Calculated properties

Ba2SrO3 [Immm, #71]; SevenNet-0 (machine-learned potential); lowest zone-centre optic mode frequency (negative when imaginary): 70.27 cm⁻¹
Au2AgIn2Sn [P-4m2, #115], -2.25% biaxial strain in (001), no Poisson relaxation; HSE06; lowest zone-centre optic mode frequency (negative when imaginary): 41.57 cm⁻¹
Sc2YAl2N5 [R3m, #160], +3% biaxial strain in (0001), no Poisson relaxation; PBEsol; lowest zone-centre optic mode frequency (negative when imaginary): 104.6 cm⁻¹
Hg2AgAlS4 [I-42m, #121]; r2SCAN; lowest zone-centre optic mode frequency (negative when imaginary): 24.61 cm⁻¹
Al4NP2Bi [Pmm2, #25]; r2SCAN; lowest zone-centre optic mode frequency (negative when imaginary): 45.03 cm⁻¹
Ti2Pd2GeSi [R3m], +2.4% biaxial strain in the (0001) plane; PBEsol; lowest zone-centre optic mode frequency (negative when imaginary): 59.54 cm⁻¹
FeGa2Si [P63/mmc, #194]; r2SCAN; lowest zone-centre optic mode frequency (negative when imaginary): 96.64 cm⁻¹
NaLiCdO2 [P3m1, #156], +3% biaxial strain in (11-20), no Poisson relaxation; PBEsol; lowest zone-centre optic mode frequency (negative when imaginary): 109.8 cm⁻¹
TaNbMo3 [R3m, #160]; PBEsol; lowest zone-centre optic mode frequency (negative when imaginary): 171.4 cm⁻¹; basal-plane resistivity due to electron-phonon scattering at 300 K: 5.484 uOhm cm; phonon-limited resistivity along the c axis at 300 K: 6.662 uOhm cm; electron-phonon interaction constant lambda: 0.253; electron mean free path (EMFP) at 300 K: 15.93 nm
KHSe [R3m, #160]; MACE-MPA-0 (machine-learned potential); lowest zone-centre optic mode frequency (negative when imaginary): 99.43 cm⁻¹
AgCuCdSiTe4 [I-4, #82]; HSE06; lowest zone-centre optic mode frequency (negative when imaginary): 37.64 cm⁻¹
InGaAl2Sb4 [I-4]; PET-OMat-S (machine-learned potential); lowest zone-centre optic mode frequency (negative when imaginary): 51.91 cm⁻¹
V2In [I4/mmm, #139], -3% biaxial strain in (001), no Poisson relaxation; HSE06; lowest zone-centre optic mode frequency (negative when imaginary): 179.7 cm⁻¹
CdScSe2 [R-3m, #166]; PBEsol; lowest zone-centre optic mode frequency (negative when imaginary): 65.38 cm⁻¹
IrSiSe [P21/c, #14]; PET-MAD-S 1.6 (machine-learned potential); lowest zone-centre optic mode frequency (negative when imaginary): 99.43 cm⁻¹; mean κ_lat (T = 300 K): 23.96 W/mK; isotropic average of the lattice thermal conductivity tensor at 300 K in the absence of isotopic disorder: 24.48 W/mK
Ga2AlBN4 [P-42m, #111]; LDA; lowest zone-centre optic mode frequency (negative when imaginary): 205.0 cm⁻¹
AuInS2 [Pmn21]; PBEsol; lowest zone-centre optic mode frequency (negative when imaginary): -30.82 cm⁻¹
SnO [Pmn21, #31], +2.4% [100]/[001] shear strain; r²SCAN+rVV10; lowest zone-centre optic mode frequency (negative when imaginary): 103.0 cm⁻¹
CuZn3Te4 [P-43m], -2% biaxial strain in the (110) plane; MACE-MPA-0 (machine-learned potential); lowest zone-centre optic mode frequency (negative when imaginary): 46.07 cm⁻¹
AgBiOSe [P4/nmm, #129], +3% biaxial strain in (110), no Poisson relaxation; r2SCAN; lowest zone-centre optic mode frequency (negative when imaginary): -54.14 cm⁻¹
Sr4Ti3O10 [I4/mmm]; r²SCAN+D3(BJ); lowest zone-centre optic mode frequency (negative when imaginary): 67.46 cm⁻¹; average electronic part of the relative permittivity: 5.093; directionally averaged long-wavelength refractive index: 2.257; optical anisotropy Δn (ne − no): -0.037; vs experiment: electronic permittivity = 4.7 (powder, infrared reflectivity fit)
YGaOSe2 [P4/nmm, #129]; PBEsol; lowest zone-centre optic mode frequency (negative when imaginary): -106.1 cm⁻¹
ordered CaSe0.8Te0.2 [I4/m, #87], -3% biaxial strain in (001), no Poisson relaxation; r2SCAN; lowest zone-centre optic mode frequency (negative when imaginary): 76.26 cm⁻¹; average electronic part of the relative permittivity: 5.418; directionally averaged long-wavelength refractive index: 2.328; optical anisotropy Δn (ne − no): -0.018
GaAl3N3As [Pm], -0.8% uniaxial strain along [100]; r2SCAN; lowest zone-centre optic mode frequency (negative when imaginary): 92.26 cm⁻¹
BaIrSiO6 [P312, #149], under uniaxial strain of +1% in the [11-20] direction; SevenNet-l3i5 (machine-learned potential); lowest zone-centre optic mode frequency (negative when imaginary): 83.90 cm⁻¹
HfNb3Zn4 [I4/mmm]; MACE-MPA-0 (machine-learned potential); lowest zone-centre optic mode frequency (negative when imaginary): 39.78 cm⁻¹
dehydroxylated pyrophyllite (Al2Si4O11) [P-1, #2], (001) plane strained biaxially by +2.25%; SevenNet-0+D3(BJ) (machine-learned potential); lowest zone-centre optic mode frequency (negative when imaginary): 85.64 cm⁻¹
Ba3Mn2S6 [I4/mmm, #139]; PET-OMat-S (machine-learned potential); lowest zone-centre optic mode frequency (negative when imaginary): 42.79 cm⁻¹
delafossite LaCuO2 [R-3m, #166], under uniaxial strain of +1% in the [11-20] direction; WC; lowest zone-centre optic mode frequency (negative when imaginary): 118.1 cm⁻¹
Cd2Cu2SiGe [P-6m2, #187]; r2SCAN (remark: doubtful: it relaxed to a cell whose proportions differ from the given one's by over 8%); lowest zone-centre optic mode frequency (negative when imaginary): -37.11 cm⁻¹
Cd3SnS4 [P4/mmm, #123]; HISS; lowest zone-centre optic mode frequency (negative when imaginary): 37.87 cm⁻¹
MgTi3C [Pm-3m, #221]; PBEsol; lowest zone-centre optic mode frequency (negative when imaginary): 216.1 cm⁻¹; electron-phonon interaction constant lambda: 0.297; electron mean free path (EMFP) at 300 K: 4.348 nm